DFT results

[rev-vdW-DF2] IF3 (iodine trifluoride) (#36): volume = 17.7 Å³ per atom
[GGA-PBEsol] Na2V2O3S3 (#160): volume = 14.5 Å³ per atom
[MACE-MPA-0 (machine-learned potential)] rock-salt zirconium carbide (#225): volume = 13.2 Å³ per atom; vs experiment: volume = 12.98 Å³/atom (298 K, diffraction)
[r²SCAN] α-WB (I41/amd), +0.8% biaxial strain in the (001) plane: volume = 10.5 Å³ per atom; vs experiment: unstrained WB (I41/amd): volume = 10.27 Å³/atom (diffraction)
[PET-MAD-S 1.6 (machine-learned potential)] Ti2MoNbRu4 (#47): volume = 14.9 Å³ per atom
[PBEsol+D3(BJ)] tetragonal lead(II) oxide: volume = 18.5 Å³ per atom; vs experiment: volume = 19.88 Å³/atom (300 K, diffraction)
[GGA-PBE] TaNbN2 (#44), (001) biaxial strain, ε = +1.6%: volume = 11.1 Å³ per atom
[SevenNet-0 (machine-learned potential)] In3GaAs4 (Pmm2), +1% biaxial strain in the (001) plane: volume = 28.4 Å³ per atom
[SevenNet-0 (machine-learned potential)] LaTiSc2O6 (#164): volume = 13.5 Å³ per atom
[LDA] γ-InSe (R3m): volume = 27.5 Å³ per atom
[rev-vdW-DF2] HF (Cmc21) (remark: doubtful): volume = 8.9 Å³ per atom
[GGA-PBEsol] CaTiO3 (P4mm): volume = 11.6 Å³ per atom; vs experiment: CaTiO3 (Pnma): volume = 11.17 Å³/atom (diffraction)